When Y2Pt3Pd3 (Pmmm) is calculated with DFT-r2SCAN, the density of states within about 0.2 eV of the Fermi level is 0.629 states/eV per atom.
We ran DFT-r2SCAN on Fe2Mn3Pd4 (C2/m) (remark: not the ground state) and found that its net moment is 2.23 μB per atom.
When CrSBr (C2/m) is calculated with PBEsol+DMFT, the calculated band gap is 1.29 eV. In experiments on CrSBr (FeOCl-type layered, Pmmn), the band gap is 1.54 eV (scanning tunnelling spectroscopy).
We ran DFT-r2SCAN on TlYbSe2 (P6_3/mmc) (remark: 4f levels left out) and found that its calculated smallest direct gap is 2.627 eV.
We ran DD-r2SCANH on C6F4Cl2 (P2_1/c) and found that its calculated band gap is 6.91 eV.
When CuPtNi2Al2 (Amm2) (-0.8% uniaxial strain along [001]) is calculated with r2SCAN+rVV10, the density of states within about 0.2 eV of the Fermi level is 0.404 states/eV per atom, the energy relative to the unstrained cell is 0.319 meV/atom and the uniaxial stress, positive in tension is -1.098 GPa.
We ran DFT-r2SCAN on SrZrF6 (Fm-3m) and found that its density is 2.788 g/cm³, its mean distance to the nearest neighbour is 2.068 Å, its lattice constant a is 8.869 Å and its mean distance from the Zr site to its 6 nearest neighbours is 2.018 Å.
When Nb3CrC3 (R3m) is calculated with WC, the density of states within about 0.2 eV of the Fermi level is 0.307 states/eV per atom.
We ran DFT-PBEsol on MoPt3 (Pm-3m) (+1.5% biaxial strain in the (001) plane) and found that its density is 18.52 g/cm³, its mean distance to the nearest neighbour is 2.771 Å, its shortest distance from Pt to its first shell of neighbours is 2.771 Å, its longest distance from Pt to its first shell of neighbours is 2.815 Å and its strain normal to the (001) plane is -1.734 %.
We ran DFT-PBEsol on Cr4NiGaC2 (P-6m2) and found that its reflectance at 589 nm is 59.54 %, its refractive index at 589 nm is 3.368, its extinction coefficient at 589 nm is 3.770, its refractive index at 193 nm is 1.657 and its extinction coefficient at 193 nm is 2.871.
When NbV4Ni (F-43m) is calculated with optPBE-vdW, the volume is 14.3 Å³ per atom.
We ran vdW-DF-cx on Ba2Ag3Se2S2 (I4/mmm) and found that its volume is 24.5 Å³ per atom.
We ran DFT-HSE06 on VSn (P2_13) and found that its energy of formation is 0.11 eV per atom.
When MnGe2SSe2 (Imm2) is calculated with DFT-r2SCAN, the density is 5.172 g/cm³, the mean distance to the nearest neighbour is 2.645 Å, the lattice constant a is 3.888 Å, the lattice constant b is 5.483 Å, the lattice constant c is 11.75 Å and the mean distance from the Mn site to its 6 nearest neighbours is 2.718 Å.
When Rh7Al (Fm-3m) ((001)-plane biaxial strain: -1.5%) is calculated with DFT-r2SCAN, the density of states within about 0.2 eV of the Fermi level is 0.933 states/eV per atom, the energy relative to the unstrained cell is 8.453 meV/atom and the mean in-plane stress, positive in tension is -6.540 GPa.
When TiSnPtSe6 (Cm) (on the lattice of TiSnPtS6) is calculated with mBEEF, the calculated smallest direct gap is 0.683 eV.
When RbAuF6 (R-3) is calculated with PET-MAD-S 1.6+D3(BJ) (machine-learned potential), the volume is 15.4 Å³ per atom.
When Ba4Hf3Se10 (I4/mmm) (on the lattice of Ba4Hf3S10) is calculated with DFT-PBEsol, the density of states within about 0.4 eV of the Fermi level is 0.145 states/eV per atom.
We ran DFT-r2SCAN on HfCrNb2C4 (C2/m) (ferromagnetic order) (remark: doubtful: it includes the strain energy of another functional's geometry) and found that its energy of formation is -0.59 eV per atom.
When GeInSbTe4 (Cm) (in the GeBiSbTe4 lattice) is calculated with r2SCAN+rVV10, the mean distance to the nearest neighbour is 2.939 Å and the mean distance from the In site to its 6 nearest neighbours is 3.053 Å.
We ran DFT-HSE06 on Cu2NiSn (P4/mmm) (-1.5% uniaxial deformation along [110]) and found that its density of states within about 0.2 eV of the Fermi level is 0.296 states/eV per atom, its mean Fermi velocity is 10.20 10⁵ m/s, its energy relative to the unstrained cell is 1.589 meV/atom and its uniaxial stress, positive in tension is -2.939 GPa.
We ran DFT-PBEsol on Ga2AlF6 (C2/m) and found that its volume is 12.6 Å³ per atom.
We ran LDA+U on MgCdZn2O4 (R3m) and found that its hole mass (harmonic mean over directions) is 0.758 m_e.
When Ru2Co11NiZn2 (I4/mmm) (+1% biaxial strain in the (001) plane) is calculated with PBEsol+DMFT, the largest lasting moment of a d shell in the paramagnet is 0.928 μB, the largest instantaneous moment of a d shell is 1.606 μB and the mass enhancement of the quasiparticles is 2.112.